Simulation summary

LiAuGa2 (Fm-3m)
functional: DFT-r2SCAN
average volume per atom: 15.8 Å³ per atom

HfSnS2Se2 (#156), uniaxial [11-20] strain of -1.5%
functional: rVV10
average volume per atom: 24.9 Å³ per atom

In3AlN4 (#6), uniaxial [010] strain of -1.5%
functional: GFN1-xTB (tight binding)
average volume per atom: 16.0 Å³ per atom

CdHg5S6 (C2)
functional: DFT-PBE
average volume per atom: 26.0 Å³ per atom

HgSe (mercury selenide) (#194)
functional: DFT (LDA)
average volume per atom: 22.8 Å³ per atom
experimental value: HgSe (F-43m): volume 28.07 Å³/atom (diffraction)

cubic barium stannate (#221), uniaxial [001] strain of -0.5%
functional: rigid-ion Morse (force field)
average volume per atom: 14.0 Å³ per atom
experimental value: unstrained BaSnO3 (Pm-3m): volume 13.87 Å³/atom (diffraction)

ScGe2InTe5 (#156)
functional: optB88-vdW
average volume per atom: 30.8 Å³ per atom

Ni4AgCuSn2 (#123), uniaxial [100] strain of +1%
functional: DFT-PBEsol
average volume per atom: 13.5 Å³ per atom